Calculated properties

crystal, symmetry, system, method, remark, result, experiment
monoclinic cadmium metasilicate (CdSiO3), P21/c, -, PBE0, -, volume 13 Å³/atom, "volume = 12.62 Å³/atom (293 K, diffraction)"
antifluorite Rb2O, Fm-3m, -, HSE06+D3, -, lattice constant a 6.603 Å, "a = 6.74 Å (fluorite, X-ray diffraction)"
orthorhombic Ag5SbS4, Cmc21, -, HSEsol, -, theoretical band gap 1.5 eV, "band gap = 1.62 eV (stephanite, powder, diffuse reflectance spectroscopy)"
hexagonal NbMn2, P63/mmc, -, r2SCAN+rVV10, -, volume 14 Å³/atom, -
hexagonal Laves phase YOs2, -, using the r²SCAN-relaxed structure, RPA, -, energy of formation -0.3 eV/atom, "formation enthalpy = -74.4 kJ/mol (powder, direct synthesis calorimetry at 1473 K)"
orthorhombic Sr4V2O4(Se2O5)(SeO3)4, Fdd2, -, r2SCAN+D3, -, theoretical least direct gap 2.98 eV, "band gap = 2.66 eV (powder, UV-vis diffuse reflectance)"
rhombohedral germanium(II) telluride, -, -, optB88-vdW, -, lattice constant a 4.235 Å; lattice constant c 10.986 Å, "a = 4.156, c = 10.663 Å (rhombohedral, hexagonal axes)"
chalcopyrite zinc silicon diarsenide, I-42d, -, r2SCAN+D3, -, energy of formation -0.3 eV/atom, formation enthalpy = -92.9 kJ/mol
orthorhombic K2AgVS4, Fddd, -, revPBE+D3, -, volume 25 Å³/atom, volume = 26.18 Å³/atom (diffraction)
orthorhombic Zn4Si2O7(OH)2·H2O, Imm2, -, vdW-DF-cx, -, volume 12 Å³/atom, volume = 11.48 Å³/atom (diffraction)
Rb3Sb2Br9, P-3m1, -, PBE0, -, energy of formation -1.2 eV/atom, -
rhombohedral RbTbSe2, R-3m, -, r2SCAN+D4, -, lattice constant a 4.221 Å; lattice constant c 23.764 Å, "a = 4.22, c = 23.631 Å (153 K, X-ray diffraction)"
orthorhombic Cs2ZnGe3Te8, P212121, -, vdW-DF2, -, lattice constant a 8.505 Å; lattice constant b 13.851 Å; lattice constant c 19.709 Å, "a = 8.134, b = 13.114, c = 18.826 Å (293 K, diffraction, on the paper's own axes)"
calcite-type manganous carbonate, -, -, r2SCANh, -, volume 10 Å³/atom, "volume = 10.29 Å³/atom (295 K, diffraction)"
Cs2CdSn3Se8, P212121, -, revPBE, it relaxed far from the starting structure, lattice constant a 8.328 Å; lattice constant b 15.025 Å; lattice constant c 19.381 Å, "a = 7.934, b = 12.734, c = 18.539 Å (293 K, diffraction, on the paper's own axes)"
skutterudite rhodium triantimonide, -, -, "PBEsol, Reuss's bound at 300 K, on the crystal relaxed again in that", -, bulk modulus 97 GPa, "bulk modulus = 95 GPa (skutterudite, powder, 298 K, Birch fit below 10 GPa, B0' fixed at 6, high-pressure XRD)"